As measured, unstrained AgAlO2 (P63/mmc) has a volume of 11.09 Å³/atom (diffraction). Within PET-MAD-S 1.6 (machine-learned potential), delafossite silver aluminum oxide (space group R-3m) (+1.5% biaxial strain in the (10-10) plane) is found to have a volume of 11.3 Å³ per atom.

MnTiTe4 (space group P-3m1) (+2.25% shear strain between [11-20] and [0001]) was studied in rVV10, where its density of states within about 0.2 eV of the Fermi level equals 0.629 states/eV per atom, its spin polarisation near the Fermi level equals -13.44 %, its largest spin moment on one atom equals 3.007 μB, its energy relative to the unstrained cell equals 0.604 meV/atom and its shear stress equals 0.310 GPa.